compound; symmetry; case; functional; result; lab value
SiSn; P6₃mc; +3% biaxial strain in the (0001) plane, other dimensions held; B3PW91; theoretical lowest direct band-gap energy E_dir 0.759 eV; -
ZnCN2; P63/mmc; -; r²SCAN; theoretical lowest direct band-gap energy E_dir 2.299 eV; -
CdGa₄Se₇; C2/c; -; r²SCAN; theoretical lowest direct band-gap energy E_dir 0.459 eV; -
ZrSO; Pnma; -; r2SCAN+D3(BJ); theoretical lowest direct band-gap energy E_dir 2.476 eV; -
BeZn₃SSe₃; Cm; -; GLLB-SC; theoretical lowest direct band-gap energy E_dir 3.088 eV; -
In3Ga2PAs4; Cm; -; B1WC; theoretical lowest direct band-gap energy E_dir 0.725 eV; -
Ba₄AgAuO₆; Cmcm; at 20 GPa; MS1; theoretical lowest direct band-gap energy E_dir 1.963 eV; -
La₇YO₁₂; Pm; -; HSE06; "theoretical lowest direct band-gap energy E_dir 4.079 eV; median of the optical transition energies 9.760 eV"; -
Na₂GaH₅; P4/mmm; on the lattice of Na2AlH5; HSE06; "theoretical lowest direct band-gap energy E_dir 1.748 eV; directional harmonic mean hole mass ⟨1/m_h*⟩⁻¹ 0.727 m0"; -
Y₃NbO₇; Cmcm; +2.4% biaxial strain in the (001) plane; evGW0@r2SCAN; theoretical lowest direct band-gap energy E_dir 5.240 eV; -
Mg3Hg2STe4; R3m; +3% uniaxial strain along [1-100]; HSE06; "theoretical lowest direct band-gap energy E_dir 1.034 eV; strain energy 3.800 meV atom⁻¹; uniaxial normal stress (compression negative) 1.283 GPa"; -
Sn₄SiCGe₄; P1; -1% biaxial strain in the (001) plane; HSE06; theoretical lowest direct band-gap energy E_dir 0.548 eV; -
C₅H₅BrClN; Pca2₁; at 1.5 GPa; r2SCAN+D3(BJ); theoretical lowest direct band-gap energy E_dir 3.051 eV; -
BaSbO3; C2/m; +0.75% uniaxial strain along [001]; r²SCAN; theoretical lowest direct band-gap energy E_dir 2.014 eV; unstrained BaSbO3 (breathing-distorted cubic perovskite, Fm-3m): smallest direct gap = 2.54 eV (powder, 300 K, diffuse reflectance spectroscopy)
SiO2; P1; +1% uniaxial strain along [100]; B3LYP; theoretical lowest direct band-gap energy E_dir 7.804 eV; unstrained SiO2 (P42/mnm): optical gap = 8.75 eV (single crystal, 290 K, optical absorption threshold)
NOCl; Pnma; at 4 GPa; HSE06+D3; theoretical lowest direct band-gap energy E_dir 2.783 eV; -